Bi2Se [P-3m1] | r2SCAN+D4 | average volume per atom: 32.0 Å3/atom
Y8As4S3 [C2/m] | r²SCAN | average volume per atom: 24.3 Å3/atom
Ba3NiO4 [Pbam] | r²SCAN | average volume per atom: 18.1 Å3/atom
Ga2SiTe [I-42d] | r2SCANh | average volume per atom: 25.7 Å3/atom
calcite-type indium borate | r2SCANh | average volume per atom: 10.4 Å3/atom; vs expt.: volume 10.36 Å³/atom (296 K, diffraction)
K2HgSe2 [I4/mmm] | HSE06 | average volume per atom: 38.9 Å3/atom
Ti3TaGe2C2 [P3m1] | r²SCAN | average volume per atom: 13.5 Å3/atom
yttrium orthoaluminate [Pnma] | r²SCAN | average volume per atom: 10.2 Å3/atom; vs expt.: YAlO3 (P63/mmc): volume 12.34 Å³/atom (diffraction)
Zr2TaTe6 [C2/m] | r²SCAN | average volume per atom: 31.0 Å3/atom
Y4Ni2InSi4 [C2/m] | r2SCAN+rVV10 | average volume per atom: 18.9 Å3/atom
Pr2Tb3Ga4 [P21/c] | r2SCAN+rVV10 | average volume per atom: 25.9 Å3/atom
AgMnO2 [C2/m] | r2SCAN+U | average volume per atom: 12.6 Å3/atom